Computed values

With DFT (LDA), we obtain for the TiMo2 (010) surface (Fmmm) (11.4 Å film) (remark: doubtful: it includes the strain energy of another functional's geometry) a surface energy of 2.84 J m⁻².
Calculations on a neutral helium interstitial defect in In3GaP4 (P-43m) (32-atom cell, from the pure elements) with DFT (r2SCAN) yield a ΔEf of 0.69 eV.
Calculations on MoSeTe (Pmma) with DFT (LDA) yield an orientationally averaged effective hole mass (harmonic average) of 1.358 m_e.
Calculations on a neutral Zn vacancy in Zn2SiO4 (I-42d) (28-atom cell, from the pure elements) with PBE+D2 (remark: doubtful: it includes the strain energy of another functional's geometry) yield a ΔEf of 6.51 eV.
Calculations on Sc3Al2N5 (Immm) with DFT-PBE (remark: without LO-TO splitting) yield a highest Γ-point phonon frequency of 692 cm-1.
Calculations on the (10-10) facet of ZnO (zinc oxide) (5.6 Å film) with LDA+U yield a calculated smallest direct gap of 1.814 eV. In experiments on bulk ZnO (P63mc), the band gap is 3.2 eV (300 K).
With SevenNet-l3i5 (machine-learned potential), we obtain for Ta2W2Mo2As5P (Cm) a cell volume per atom of 16.7 Å³/atom.
With RPBE, we obtain for a 2D form of WSSe (R3m) (3 layers) an orientationally averaged effective hole mass (harmonic average) of 0.938 m_e.
Calculations on the (100) facet of HfTiO4 (hafnium titanate) (C2) (4.8 Å film) with hybrid DFT (HSE06) yield an electron affinity χ of 3.53 eV.
With DFT (r2SCAN), we obtain for AgCuSn (I4/mmm) a density of states within about 0.4 eV of the Fermi energy of 0.318 states/eV per atom.
With GLLB-SC, we obtain for the columbite titanium dioxide (001) surface (4.9 Å film) a calculated VBM–CBM gap of 4.68 eV. Measurements on TiO2 (Pbcn) find a band gap of 3.18 eV (powder, nanostructure, valence-loss EELS and UV-VIS diffuse reflectance).
Calculations on the ferroelectric lithium tantalate (11-20) surface (7.7 Å film) with DFT-PBEsol yield an electron affinity χ of 3.94 eV.
Calculations on the monoclinic zirconia (001) surface (10.4 Å film) with HSE06@PBE yield an ionization energy of 8.26 eV.
Calculations on RbNiCl3 (P63/mmc) with MACE-MPA-0+D3(BJ) (machine-learned potential) (remark: not the ground state) yield a cell volume per atom of 24.9 Å³/atom. Measurements on it find a volume of 24.74 Å³/atom (diffraction).
Calculations on HfZr2N3 (P-3m1) with DFT-PBEsol yield an a of 3.204 angstrom and a length of lattice vector c of 7.863 angstrom.
Calculations on Sb2SeSI2 (Pmc21) with DFT (LDA) (remark: doubtful: it includes the strain energy of another functional's geometry) yield a formation energy referenced to the Pnma phases of SbSeI and SbSI of 3.963 meV/atom.
Calculations on LuReNiAl (F-43m) with DFT-PBEsol yield a density of states within about 0.4 eV of the Fermi energy of 0.788 states/eV per atom.
With DFT-PBE, we obtain for the CoAgAl (100) surface (I4mm) (7.3 Å film) a mean nearest-neighbour distance of 2.468 angstrom, a height difference between the highest and lowest nuclei in the film of 5.916 angstrom and a shortest interatomic distance of 2.318 angstrom.
With DFT (LDA), we obtain for the neutral bismuth vacancy in Bi2O2Se (bismuth oxyselenide) (I4/mmm) (25-atom cell) (remark: doubtful: the moment doesn't fit the electron count, so bands are partly filled on this k-mesh) a total magnetization of the cell of 1.444 μB and a largest local magnetic moment (spin contribution) of 0.269 μB.
Calculations on a zinc dopant on an antimony site in BiSbTe3 (R3m) (1 in 7) with r2SCAN+rVV10 yield a calculated widest gap in the density of states around EF of 0.578 eV and a calculated E_LUMO − E_HOMO of 0.000 eV.
With DFT-PBE, we obtain for hcp Hf (P63/mmc) a cell volume per atom of 22.4 Å³/atom. In experiments on it, the volume is 22.38 Å³/atom (diffraction).
Calculations on the (001) surface of C54 TiSi2 (Fddd) (8.5 Å film) with DFT-PBEsol yield an E_vac − EF of 3.77 eV. In experiments on TiSi2 (Fddd), the work function is 3.95 eV.
With PW91, we obtain for the (001) surface of wilkmanite (Ni3Se4) (C2/m) (10.5 Å film) a density of states within about 0.2 eV of the Fermi energy of 0.783 states/eV per atom.
Calculations on TiSnS4 (P2/m) with vdW-DF-cx yield a formation energy from the elements of -1.02 eV/atom.
With HSE06@PBE, we obtain for the InAl2P3 (11-20) surface (P3m1) (4.0 Å film) an ionization energy of 6.31 eV.
Calculations on SiGe3C4 (P-43m) with MACE-MPA-0+D3(BJ) (machine-learned potential) yield a G_VRH of 116.9 GPa, an isotropic Young's modulus in the Voigt–Reuss–Hill (VRH) scheme of 287.3 GPa, a formation energy referenced to the F-43m phases of SiC and GeC of 15.56 meV/atom, a Poisson's ratio (Voigt–Reuss–Hill average) of 0.229, a Vickers hardness predicted by an empirical model of 17.65 GPa and a polycrystalline longitudinal sound velocity of 7.980 km/s.
With HSE06@PBE, we obtain for the (100) surface of Na3HF2 (C2/m) (10.0 Å film) a calculated VBM–CBM gap of 4.47 eV.
Calculations on the BaCd2SbBi (11-20) surface (P3m1) (4.9 Å film) with DFT-PBE yield an ionization energy of 4.06 eV.
With DFT (LDA), we obtain for the MgZnO2 (001) surface (I41/amd) (6.5 Å film) an ionization energy of 4.96 eV.
Calculations on the (110) facet of hafnon (hafnium silicate) (11.6 Å film) with DFT-PBE (remark: doubtful: it includes the strain energy of another functional's geometry) yield a surface energy of 1.17 J m⁻².
With LAK, we obtain for KAuCl4 (potassium tetrachloroaurate) (P21/c) (remark: doubtful: it includes the strain energy of another functional's geometry) a formation energy from the elements of -1.18 eV/atom. As measured, KAuCl4 (P21/c) has a formation enthalpy of -609 kJ/mol (isoperibol solution calorimetry).
With DFT-PBEsol, we obtain for the neutral germanium vacancy (next to 3 Fe and 6 Sc) in ScFeGe (P31m) (27-atom cell) a density of states within about 0.4 eV of the Fermi energy of 0.988 states/eV per atom, a spin polarization P close to the Fermi level of -42.21 %, a total magnetization of the cell of 16.01 μB and a largest local magnetic moment (spin contribution) of 2.267 μB.